Computed values

Within r²SCAN, a (111) slab of Ta3WNi2N in Fd-3m, No. 227 (spin-paired calculation) is found to have a specific surface energy of 2.91 J/m2.
Within r²SCAN, the (20-1) surface of Fe2Pd5Pt2 in C2/m is found to have a specific surface energy of 1.83 J/m2.
Within rev-vdW-DF2, PbS in P63/mmc, No. 194 is found to have a volume of 26.8 Å³/atom. When PbS (Fm-3m) is measured, the volume is 26.15 Å³/atom (diffraction).
4H-InN was studied in the study of doping limits (r2SCAN+rVV10, against HSE06's band edges), where its n-type pinning energy below the CBM equals -3.02 eV and its VBM-referenced Fermi energy at the hole-doping limit equals 0.05 eV.
AuTh2Nb3O12 in C2/c, No. 15 was studied in r²SCAN, where its net magnetization equals 0.00 μB per atom.
MgNbO3 in P-1, No. 2 was studied in HSE, where its calculated smallest valence-to-conduction band separation at the same k-point equals 1.88 eV and its calculated fundamental gap including spin–orbit effects equals 1.70 eV.
Within HSE, HgGa2O4 in C2/m, No. 12 is found to have a calculated smallest valence-to-conduction band separation at the same k-point of 3.37 eV and a calculated fundamental gap including spin–orbit effects of 3.41 eV.
Within r²SCAN, a (100) slab of BiAuTe in P213, No. 198 is found to have a vacuum work function of 4.33 eV.
Zn8SeS7 in Pm was studied in r2SCAN+rVV10, where its ΔHf equals -0.95 eV/atom.
Within HSE06+D3, ZnAlAsSe in R3m, No. 160 is found to have a calculated smallest valence-to-conduction band separation at the same k-point of 2.56 eV, a calculated fundamental gap including spin–orbit effects of 2.45 eV, a mass density of 4.62 g cm⁻³ and a ΔE vs. competing phases of 4 meV per atom.
KGd(CO3)2 in C2/c, No. 15 was studied in r²SCAN, where its shear modulus equals 25 GPa and its Young's modulus E equals 65 GPa.
A (111) slab of Sr in Fm-3m, No. 225 was studied in r2SCAN+rVV10, where its vacuum work function equals 2.82 eV. Experiment gives Sr (fcc, Fm-3m) a work function of 2.74 eV (photoelectric).
Cu2V4O11 in C2/m, No. 12 (element: Cu, temperature: 600, vacancies: 0) was studied in PET-MAD corrected by r2SCAN+U, by classical dynamics (remark: an upper limit), where its log Dtr (or upper bound) for Cu in the ideal lattice at T = 600 K equals -7.59 log₁₀ of cm²/s and its log₁₀ Cu-ion conductivity (or upper bound) of the defect-free crystal at 600 K from MD with a DFT-corrected potential equals -3.11 S/cm.
Within r²SCAN, YZr2N3 in P4/nmm, No. 129 is found to have a net magnetization of 0.00 μB per atom.
Within a fit to the RPA's screening (on r2SCAN's bands), BaAg2GeS4 in I-42m, No. 121 is found to have a reciprocal screening length of 1.27 Å⁻¹.
CsAs2Se3 in Pnma, No. 62 was studied in r2SCAN+rVV10, where its ΔHf equals -0.56 eV/atom.